Simulation summary

[DFT (PBEsol)] ordered Ge₁.₅Si₁.₅N₄ (P6̄), (0001)-plane biaxial strain: +1.6%: calculated lowest direct bandgap = 2.822 eV
[DFT (PBE)] PbHg3Se2Te2 (Pm): calculated lowest direct bandgap = 0.261 eV
[DFT (PBEsol)] ordered Ge₀.₅Si₀.₅O₂ (P2), in the unit cell of SnSiO₄: calculated lowest direct bandgap = 4.030 eV
[r2SCANh] HfGe2SiO8 (Pm), +1.6% biaxial strain in the (001) plane, other dimensions held: calculated lowest direct bandgap = 3.217 eV
[SCAN] ordered Hf₀.₅Zr₀.₅O₂ (P4̄m2): calculated lowest direct bandgap = 4.953 eV
[HSE06@PBE] ice VIII (dihydrogen monoxide) (I4₁/amd), (001)-plane biaxial strain: -1%: calculated lowest direct bandgap = 7.584 eV [experimental value: unstrained H2O (ice, P63/mmc): optical gap 7.4 eV (ultraviolet absorption edge)]
[r2SCAN+rVV10] ordered W₀.₅Mo₀.₅S₂ (P6̄m2), in the unit cell of WMoSe₄: calculated lowest direct bandgap = 1.162 eV [experimental value: unstrained W0.5Mo0.5S2 (alloy, 2H, P63/mmc): smallest direct gap 1.94 eV (80 K, reflectance spectroscopy)]
[DFT (PBE)] MgCdSn2O6 (R3): calculated lowest direct bandgap = 1.699 eV
[WC] alpha-NaFeO2-type HfN₂Sr: calculated lowest direct bandgap = 0.761 eV
[LDA+U] GeHfO₈Ti₂ (P2/m): calculated lowest direct bandgap = 1.764 eV
[LDA (VWN)] MgZnNBr (R3m), at 1.5 GPa: calculated lowest direct bandgap = 1.370 eV
[GW (G0W0 from PBE)] Al₂InO₆Sc (R3): calculated lowest direct bandgap = 5.324 eV
[PBE0] Mg₃Pb₅Se₂Te₆ (Cm): calculated lowest direct bandgap = 1.575 eV
[GW (G0W0 from PBE)] MgGaSe2I (P2/m): calculated lowest direct bandgap = 1.520 eV
[GLLB-SC] ordered Ga₀.₇₅Al₀.₂₅As (Pmm2), +2% uniaxial strain parallel to [100]: calculated lowest direct bandgap = 1.296 eV [experimental value: Ga0.75Al0.25As (alloy, F-43m): band gap 1.81 eV (film, 300 K, direct, reflectivity)]
[DFT (PBE)] AlAs₂In₂P (Imm2): calculated lowest direct bandgap = 0.354 eV
[HSE06@PBE] Hf₂O₆PbSr (Amm2), in the unit cell of BaSrHf₂O₆: calculated lowest direct bandgap = 4.973 eV
[HSE06 hybrid DFT] ordered Si₀.₅Ge₀.₅ (P6̄m2), (101̄0)-plane biaxial strain: +0.8% (remark: doubtful: the step to a band edge, which was taken from another method's bands, may not hold here): calculated lowest direct bandgap = 0.713 eV
[HSE06@PBE] ordered WSe₀.₂₅Te₁.₇₅ (P3m1), -2% uniaxial strain parallel to [11̄00]: calculated lowest direct bandgap = 1.145 eV
[DFT (PBE)] ordered Sn₀.₂₅Si₀.₂₅Ge₀.₅ (Pm) (remark: doubtful: the gap is so narrow that the bands may be crossed or inverted): calculated lowest direct bandgap = 0.119 eV
[LDA (VWN)] Br₂CdF₂K₂ (P4/mmm): calculated lowest direct bandgap = 3.169 eV
[revPBE] CdPb5O6, sheet, +1% uniaxial strain in its plane, at right angles to a shortest lattice vector: calculated lowest direct bandgap = 2.390 eV
[revTPSS] Al₃AsGa₂P₄ (R3m): calculated lowest direct bandgap = 1.756 eV
[DFT-LDA] HfSSe₃Sn (P3m1): calculated lowest direct bandgap = 0.819 eV